Calculated properties

crystal  space group  case  functional  remark  theoretical Eg [eV]  experiment
ordered CsI₀.₅Br₀.₅  P4/mmm  -  HSE06@PBE  -  4.96  -
fluorite CdF₂  -  ε_[001] = -1%, uniaxial  DFT (PBE)  -  2.88  unstrained CdF2 (cubic fluorite, Fm-3m): band gap = 8.0 eV
w-AlN  -  (0001) in-plane biaxial strain of +1.5%  HSE06@PBE  -  5.20  unstrained AlN (2H, P63mc): band gap = 6.2 eV (direct)
SrMg2N2  P-3m1  +1.6% biaxial strain in the (0001) plane, other dimensions held  DFT-LDA  -  1.86  -
LiNO3  R-3c  -  HSE06@PBE  -  5.23  -
CdAs₂  I4₁22  (001) in-plane biaxial strain of -1.6%  B3LYP  -  1.19  unstrained CdAs2 (I4122): band gap = 0.99 eV (300 K, optical absorption)
PbAlGeH  P3m1  with the lattice vectors of BaAlGeH  HSE03  -  0.00  -
TlO₄Cl  F-43m  -  DFT (PBE)  -  4.53  -
3R-CuRhO₂  -  -  r2SCAN meta-GGA  -  0.99  optical gap = 1.9 eV (roughly, at an unstated temperature, by diffuse reflectance, on a powder)
wurtzite GeC  P63mc  +1% biaxial strain in the (0001) plane  DFT (PBEsol)  -  2.16  -
Nb2AlC MAX phase  P63/mmc  at 6 GPa  r2SCAN meta-GGA  -  0.00  Nb2AlC (MAX phase, P63/mmc) at ambient pressure: band gap = 0 eV (a metal, no gap)
ordered Rb₀.₅K₀.₅F  P4/mmm  -  HSE06@PBE  -  7.85  -
In₃P₂As  I-4m2  -  HSE06 hybrid DFT  -  1.09  -
SrGaSnH  P3m1  (0001) in-plane biaxial strain of -0.8%  DFT (PBEsol)  -  0.41  -
MgZnSSe  Pmm2  +1.6% biaxial strain in the (010) plane  HSE06@PBE  -  2.97  -
stishovite (SiO2)  P42/mnm  -  B3LYP  -  7.84  optical gap = 8.75 eV (single crystal, 290 K, optical absorption threshold)
BaCu₂S₂  I4/mmm  (001) in-plane biaxial strain of -1.5%  DFT (PBEsol)  -  0.27  unstrained BaCu2S2 (phase not stated): band gap = 2.3 eV
cubic BAs  F-43m  at a pressure of 12 GPa  DFT (PBE)  -  1.12  BAs (zincblende, F-43m) at ambient pressure: band gap = 1.83 eV (single crystal, UV-Vis transmission)
MgCdS2  P3m1  +3% uniaxial strain along [0001], other dimensions held  DFT (PBEsol)  -  1.76  -
B3 BeTe  -  ε_[111] = +1%, uniaxial  GW (G₀W₀@PBE)  -  2.72  unstrained BeTe (F-43m): band gap = 2.8 eV (indirect)
cubic TiH₂  -  (001) in-plane biaxial strain of +1%  AM05  -  0.00  unstrained TiH2 (Fm-3m): band gap = 0 eV (metallic, no gap)
Zr₂CN  P4/mmm  1/1 superlattice  DFT (PBEsol)  -  0.00  -
RbH  Fm-3m  with the lattice vectors of CsH  HSE06@PBE  -  3.84  unstrained RbH (Fm-3m): band gap = 4.91 eV (powder, optical transmission)
marcasite FeS₂  -  at a pressure of 10 GPa  PBE0  doubtful: the step to a band edge, which was taken from another method's bands, may not hold here  2.82  -
B₂NAs  P-4m2  (100) in-plane biaxial strain of +2%  HSE06 hybrid DFT  -  0.68  -
TaN  I41md  -  TPSS  -  0.59  TaN (ε, hexagonal B35): band gap = 0 eV (a metal, no gap)
zinc-blende AlAs  F-43m  at 1.5 GPa  GW (G₀W₀@PBE)  -  2.00  AlAs (F-43m) at ambient pressure: band gap = 2.16 eV (approximate)
LaScO₃  P-6m2  with the lattice vectors of LaYO₃  HSEsol  -  2.83  unstrained LaScO3 (Pnma): band gap = 6.0 eV (onset of optical conductivity)
CuAu-ordered Ga2AsP  P-4m2  -  GW (G₀W₀@PBE)  -  1.57  GaP0.5As0.5 (alloy, F-43m): band gap = 2.05 eV
ordered Ga₀.₅Al₀.₅Sb  P-4m2  -  DFT (PBEsol)  -  0.40  -
MgBe2N2  P-3m1  +1% uniaxial strain along [0001]  GW (G₀W₀@PBE)  -  5.54  -
Rb  Im-3m  -1.6% biaxial strain in the (001) plane  DFT-LDA  -  0.00  unstrained Rb (Im-3m): band gap = 0 eV (a metal, no gap)